With PET-OMAD-S (machine-learned potential), we obtain for B20 RuSi (remark: without LO-TO splitting) a highest Γ-point phonon frequency of 434 cm⁻¹.
Calculations on IrCu (P-6m2) with PBEsol (remark: without LO-TO splitting) yield a highest Γ-point phonon frequency of 250 cm⁻¹.
With PBEsol, we obtain for layered perovskite K2MgF4 (remark: without LO-TO splitting) a highest Γ-point phonon frequency of 488 cm⁻¹.
With PBEsol, we obtain for VZrTiN3 (I4mm) (remark: without LO-TO splitting) a highest Γ-point phonon frequency of 663 cm⁻¹.
Calculations on Nowotny–Juza LiZnN with PBEsol (remark: without LO-TO splitting) yield a highest Γ-point phonon frequency of 483 cm⁻¹.
Calculations on TiTaCN (P4/mmm) with MACE-MPA-0 (machine-learned potential) (remark: without LO-TO splitting) yield a highest Γ-point phonon frequency of 475 cm⁻¹.
Calculations on cubic Rb2S (at 2 GPa) with PBEsol (remark: without LO-TO splitting) yield a highest Γ-point phonon frequency of 174 cm⁻¹.
Calculations on BN (F-43m) (-4.5% biaxial strain in the (001) plane) with PBE (remark: without LO-TO splitting) yield a highest Γ-point phonon frequency of 1151 cm⁻¹. As measured, unstrained BN (F-43m) has a highest zone-centre phonon of 1054 cm⁻¹.
Calculations on NbSiC2 (P3m1) with PBEsol (remark: without LO-TO splitting) yield a highest Γ-point phonon frequency of 811 cm⁻¹.
Calculations on RuNiAl2 (Fm-3m) with PBEsol (remark: without LO-TO splitting) yield a highest Γ-point phonon frequency of 348 cm⁻¹.
Calculations on A15 Ta3Au (Pm-3n) with PET-MAD-S 1.6 (machine-learned potential) (remark: without LO-TO splitting) yield a highest Γ-point phonon frequency of 236 cm⁻¹.
Calculations on CaO (at 8 GPa) with LDA (remark: without LO-TO splitting) yield a highest Γ-point phonon frequency of 332 cm⁻¹. As measured, CaO (Fm-3m) at ambient pressure has a highest zone-centre phonon of 311 cm⁻¹.
Calculations on GaScIn2N4 (R3m) with PBEsol (remark: without LO-TO splitting) yield a highest Γ-point phonon frequency of 604 cm⁻¹.
With PET-OMat-S (machine-learned potential), we obtain for CaCu2Sb2 (P-3m1) (remark: without LO-TO splitting) a highest Γ-point phonon frequency of 195 cm⁻¹.
With PBEsol, we obtain for GaInN2 (I-42d) (remark: without LO-TO splitting) a highest Γ-point phonon frequency of 631 cm⁻¹.
Calculations on RuCu2Al (P-3m1) with PET-MAD-S 1.6 (machine-learned potential) (remark: without LO-TO splitting) yield a highest Γ-point phonon frequency of 319 cm⁻¹.
With revPBE, we obtain for hexagonal close-packed Ag (+3% uniaxial strain along [1-100]) (remark: without LO-TO splitting) a highest Γ-point phonon frequency of 168 cm⁻¹.
Calculations on GaAl2PAs2 (P3m1) with PBEsol (remark: without LO-TO splitting) yield a highest Γ-point phonon frequency of 420 cm⁻¹.
Calculations on WIrGe2 (Fm-3m) with PBEsol (remark: without LO-TO splitting) yield a highest Γ-point phonon frequency of 210 cm⁻¹.
Calculations on ScAlN2 (R-3m) (-1.6% biaxial strain in the (0001) plane) with PBEsol (remark: without LO-TO splitting) yield a highest Γ-point phonon frequency of 701 cm⁻¹.
With PBEsol, we obtain for MgZn2O3 (I-4m2) (+2% biaxial strain in the (100) plane) (remark: without LO-TO splitting) a highest Γ-point phonon frequency of 567 cm⁻¹.
Calculations on B2 WMo with MACE-MPA-0 (machine-learned potential) (remark: without LO-TO splitting) yield a highest Γ-point phonon frequency of 192 cm⁻¹.
With LDA, we obtain for CaCl2 (Fm-3m) (remark: without LO-TO splitting) a highest Γ-point phonon frequency of 206 cm⁻¹.
Calculations on BaLi5 (P6/mmm) with PBEsol (remark: without LO-TO splitting) yield a highest Γ-point phonon frequency of 326 cm⁻¹.
Calculations on ZrRuNiSi2 (I-4m2) with PET-OMAD-S (machine-learned potential) (remark: without LO-TO splitting) yield a highest Γ-point phonon frequency of 508 cm⁻¹.
Calculations on CsI (Fm-3m) with LDA (remark: without LO-TO splitting) yield a highest Γ-point phonon frequency of 72 cm⁻¹. In the lab, CsI (Pm-3m) shows a highest zone-centre phonon of 63.7 cm⁻¹ (give or take 1.7).
Calculations on rock-salt NaBr (Fm-3m) (-1.5% biaxial strain in the (110) plane) with PBEsol (remark: without LO-TO splitting) yield a highest Γ-point phonon frequency of 155 cm⁻¹. In the lab, NaBr (Fm-3m) shows a highest zone-centre phonon of 135 cm⁻¹ (film, far-infrared transmission).
Calculations on AlAs (-0.8% uniaxial strain along [001]) with PET-OMAD-S (machine-learned potential) (remark: without LO-TO splitting) yield a highest Γ-point phonon frequency of 352 cm⁻¹. In experiments on unstrained AlAs (zinc blende, F-43m), the highest zone-centre phonon is 363 cm⁻¹ (Raman).
With PBEsol, we obtain for In4As3Sb (I-42m) (remark: without LO-TO splitting) a highest Γ-point phonon frequency of 214 cm⁻¹.
With PBEsol, we obtain for hexagonal TaB2 (+5.4% shear strain between [1-100] and [0001]) (remark: without LO-TO splitting) a highest Γ-point phonon frequency of 823 cm⁻¹.
With PBEsol, we obtain for VW3N4 (P-6m2) (remark: without LO-TO splitting) a highest Γ-point phonon frequency of 590 cm⁻¹.
With PBEsol, we obtain for CaRu2As2 (I4/mmm) (remark: without LO-TO splitting) a highest Γ-point phonon frequency of 284 cm⁻¹.